DFT results

Ge<sub>2</sub>SiC (P3m1)
functional: PET-MAD-S 1.6 (machine-learned potential)
cell volume per atom: 16 Å³ per atom

BaSrTi<sub>2</sub>O<sub>6</sub> (I4mm)
functional: SevenNet-0+D3(BJ) (machine-learned potential)
cell volume per atom: 13 Å³ per atom

Cs<sub>4</sub>Sn<sub>3</sub>PbCl<sub>12</sub> (Im-3m)
functional: DFT-PBEsol
cell volume per atom: 34 Å³ per atom

Li<sub>2</sub>TaNbO<sub>6</sub> (R3)
functional: MACE-MPA-0 (machine-learned potential)
cell volume per atom: 12 Å³ per atom

PtCoOSe (R3m)
functional: CHGNet 0.3.0 (machine-learned potential)
cell volume per atom: 15 Å³ per atom

VNbO<sub>4</sub> (Cmmm)
functional: DFT-PBE
cell volume per atom: 11 Å³ per atom

CdZnS<sub>2</sub> (P6<sub>3</sub>mc)
functional: PET-OMat-S (machine-learned potential)
cell volume per atom: 23 Å³ per atom

AlGaS3 (R3c)
functional: PET-OMAD-S (machine-learned potential)
cell volume per atom: 18 Å³ per atom

rock-salt TaC (Fm-3m)
functional: PET-MAD-S 1.6 (machine-learned potential)
cell volume per atom: 11 Å³ per atom
experiment: volume 11.04 Å³/atom (diffraction)

Al3InSb3As (R3m)
functional: DFT-PBE
cell volume per atom: 30 Å³ per atom

AgAs<sub>2</sub> (Pnnm)
functional: PET-OMAD-S (machine-learned potential)
remark: doubtful: it relaxed to a cell whose proportions differ from the given one's by over 8%
cell volume per atom: 21 Å³ per atom

L12 AgPt<sub>3</sub>
functional: EAM (force field)
cell volume per atom: 15 Å³ per atom
experiment: volume 14.83 Å³/atom (diffraction)

HfTiSi<sub>2</sub> (Pmn2<sub>1</sub>)
functional: PET-OMat-S (machine-learned potential)
cell volume per atom: 16 Å³ per atom

FeAg<sub>3</sub> (Pm-3m)
functional: MACE-MPA-0 (machine-learned potential)
remark: not the ground state
cell volume per atom: 17 Å³ per atom

TiCoSi (Pnma)
functional: PET-MAD-S 1.6 (machine-learned potential)
cell volume per atom: 13 Å³ per atom

β-MoO<sub>3</sub> (P2<sub>1</sub>/c)
functional: DFT-PBEsol
cell volume per atom: 13 Å³ per atom
experiment: MoO3 (Pnma): volume 12.69 Å³/atom (diffraction)

InGaAl2P3N (Pm)
functional: MACE-MPA-0 (machine-learned potential)
cell volume per atom: 19 Å³ per atom

AsSbSTe<sub>2</sub> (C2/m)
functional: SevenNet-l3i5+D3(BJ) (machine-learned potential)
cell volume per atom: 27 Å³ per atom

Si2GeN4 (P21/m)
functional: PET-OMAD-S (machine-learned potential)
cell volume per atom: 11 Å³ per atom

rutile HfO<sub>2</sub>
functional: DFT-PBE
cell volume per atom: 13 Å³ per atom
experiment: HfO2 (P21/c): volume 11.53 Å³/atom (diffraction)

triclinic Al$_{2}$GaInY$_{2}$N$_{6}$ (P1)
functional: SevenNet-0 (machine-learned potential)
cell volume per atom: 14 Å³ per atom

SnCdTe<sub>2</sub> (R-3m)
functional: PET-OMat-S (machine-learned potential)
cell volume per atom: 31 Å³ per atom

In<sub>6</sub>Ga<sub>6</sub>As<sub>2</sub>PSb<sub>9</sub> (P1)
functional: DFT (r2SCAN)
cell volume per atom: 30 Å³ per atom

3C-GeC
functional: DFT (LDA)
cell volume per atom: 12 Å³ per atom